Calculated properties

1. TiNiRu5 in P4/mmm: GGA-PBEsol volume 14 Å³ per atom
2. ScTi in P-3m1, 4 + 4 superlattice: GGA-PBEsol volume 20 Å³ per atom
3. MgP2O6 in C2/m: HSE volume 11 Å³ per atom
4. orthorhombic Ti2TaMo3 in Cmmm, uniaxial [100] strain of +1%: OFR2 volume 16 Å³ per atom
5. tetragonal Hf2Si in I4/mcm, uniaxial [110] strain of -1%: PET-MAD-S 1.6 (machine-learned potential) volume 18 Å³ per atom
6. tetragonal BeCuAgGeSe4 in I-4: GGA-PBEsol volume 21 Å³ per atom
7. monoclinic W2Mo2Te5Se3 in Pm: optB88-vdW volume 25 Å³ per atom
8. hexagonal Sr2PdGa3 in P-6m2: HSE volume 25 Å³ per atom
9. hexagonal BN in P-6m2: optB86b-vdW volume 9 Å³ per atom [observed: BN (F-43m): volume = 5.91 Å³/atom (diffraction)]
10. hexagonal Ti3ZnC in P6_3/mmc: r²SCAN volume 14 Å³ per atom
11. tetragonal MgTl2SnS4 in I-42m: rev-vdW-DF2 volume 25 Å³ per atom
12. orthorhombic Hf2ZrGeO8 in C222: DFT-LDA volume 13 Å³ per atom
13. half-Heusler ZrNiGe in F-43m, +1.5% biaxial strain in the (001) plane: PET-OMat-S (machine-learned potential) volume 17 Å³ per atom
14. delafossite AgAlO2 in R-3m: PET-OMAD-S (machine-learned potential) volume 11 Å³ per atom [observed: AgAlO2 (P63/mmc): volume = 11.09 Å³/atom (diffraction)]
15. tetragonal Rh5Cu in P4/mmm: PET-OMat-S (machine-learned potential) volume 14 Å³ per atom
16. tetragonal NiTaO4 in I-4m2: r2SCAN+rVV10 (remark: doubtful: a missing or small moment may come from starting with too little spin, or none) volume 11 Å³ per atom
17. monoclinic Al3Ga2Sb2As3 in Cm, biaxially strained by -1% in the (001) plane: HSE volume 25 Å³ per atom
18. hexagonal Pd5In in P-6m2: optB86b-vdW volume 16 Å³ per atom
19. Ta2Ga in P63/mmc: r²SCAN volume 17 Å³ per atom
20. trigonal Mg2Zn2SSe3 in P3m1: r²SCAN volume 24 Å³ per atom
21. GaAlAsSb in Pmm2: DFT-LDA volume 25 Å³ per atom
22. triclinic AgTlSnCl5F in P1: r2SCAN+rVV10 volume 26 Å³ per atom
23. MgIn2S4 in I-42m: DFT-LDA volume 24 Å³ per atom [observed: MgIn2S4 (Fd-3m): volume = 21.80 Å³/atom (diffraction)]
24. rhombohedral In7As2Sb5 in R3m, uniaxial [11-20] strain of -1.5%: r²SCAN volume 33 Å³ per atom
25. hexagonal TiVInC in P6_3mc: PET-OMat-S (machine-learned potential) volume 14 Å³ per atom
26. hexagonal FeAl2Si in P6_3/mmc: HSE volume 13 Å³ per atom
27. SrIrGe3 in I4mm: PET-OMat-S (machine-learned potential) volume 21 Å³ per atom
28. cubic diamond (C), uniaxial [111] strain of -1.2%: r²SCAN volume 6 Å³ per atom [observed: unstrained C (Fd-3m): volume = 5.67 Å³/atom (293 K, diffraction)]
29. hexagonal LaCuGe in P-6m2: r2SCAN+SOC volume 22 Å³ per atom
30. LaCu2Ga3 in P6/mmm: AM05 volume 17 Å³ per atom
31. Nb2O5 in C2/m, +2% uniaxial strain along [001]: r²SCAN volume 18 Å³ per atom [observed: unstrained Nb2O5 (C2/m): volume = 14.64 Å³/atom (diffraction)]
32. hexagonal W2N in P6_3/mmc, biaxially strained by +1.5% in the (10-10) plane: r2SCAN+SOC volume 12 Å³ per atom